Computed values

Compound; Space group; System; expt.; Method; Remark; Result
Ba3Co2O6; I4/mmm, #139; -; -; LDA; -; net magnetization 0.52 Bohr magnetons per atom
NiTi; P31m, #157; at 4 GPa; -; PBEsol; -; net magnetization 0.00 Bohr magnetons per atom
ordered Pt3In0.5Al0.5; P4/mmm, #123; -; -; r2SCAN; -; bulk modulus 232 GPa
Cs4RbAuO2S; P4/mmm; -; -; HSE06; -; calculated minimum direct band gap 2.413 eV
NiGe2P3; Cm, #8; -; -; PET-OMat-S (machine-learned potential); -; bulk modulus 81 GPa
Y8P4TeSe3; Imm2, #44; at 2 GPa; -; SCAN; -; calculated bandgap energy 0.00 eV
Rb2CuRhF6; Fm-3m, #225; -; -; PBEsol; -; "ν_VRH 0.357; aggregate compressional wave velocity VP 4.511 km s⁻¹; isotropic aggregate VS 2.127 km s⁻¹; Debye temperature from elastic constants 294.6 K"
Be4CdSnS6; P2/m, #10; -; -; PBEsol; -; mean Be-site bond distance (CN = 6) 2.343 Å
Te2SeSO8; Cm; -; -; HSE06; -; calculated minimum direct band gap 4.446 eV
Zr2TiCu3; P4/mmm, #123; -; -; SevenNet-l3i5 (machine-learned potential); without LO-TO splitting; highest Γ-point phonon frequency 236 cm-1
ScTa5; C2/m, #12; -; -; HSE06; -; calculated bandgap energy 0.00 eV
Ni2CuSn; Fm-3m, #225; +3% uniaxial strain parallel to [110]; unstrained Ni2CuSn (Fm-3m): volume 13.05 Å³/atom (diffraction); HSE03; -; average volume per atom 13.1 Å3/atom
BaLaFeTaO6; I-4; -; -; HSE06; -; maximum local spin moment 3.707 Bohr magnetons
ordered AlAs0.25Sb0.75; I-42m, #121; -; -; optB88-vdW; -; average volume per atom 28.3 Å3/atom
Ba2Pt3CuSn4; P-4m2, #115; -; -; HSEsol+SOC; -; DOS within ~0.2 eV of EF 0.410 states/eV per atom
Mg3Sn3S2Te4; P4mm, #99; -; -; MACE-MPA-0 (machine-learned potential); -; average volume per atom 27.8 Å3/atom
AlRuO3; Pm-3m, #221; -; -; PBEsol; doubtful: two programs disagree under PBEsol; extinction coefficient at 193 nm 1.987
CdI2-type MgI2; P-3m1, #164; -; -; LDA; -; lowest Γ-point phonon frequency excluding acoustic modes (imaginary reported as negative) 68.50 cm-1
ordered TaTe1.75S0.25; Pm, #6; under biaxial strain of +3% in the (001) plane; -; r²SCAN+D3(BJ); -; average volume per atom 27.0 Å3/atom
Pb3MgTeSSe2; C2/m, #12; -; -; PBEsol; -; orientationally averaged effective hole mass (harmonic average) 0.456 m0
Ta3Ir4Ag; P4/mmm, #123; -; -; HSE06; -; DOS within ~0.2 eV of EF 0.497 states/eV per atom
Nb2W2CN2; Imm2, #44; -; -; r²SCAN+rVV10; -; DOS within ~0.2 eV of EF 0.329 states/eV per atom
SnGe3Se3Te; Pm, #6; [010], [100] shear strain component = +1.12%; -; LDA; doubtful: the gap is so narrow that the bands may be inverted; orientationally averaged effective hole mass (harmonic average) 0.267 m0
Ca3Fe2PbO9; P-3m1; -; -; HSE06; -; calculated bandgap energy 0.00 eV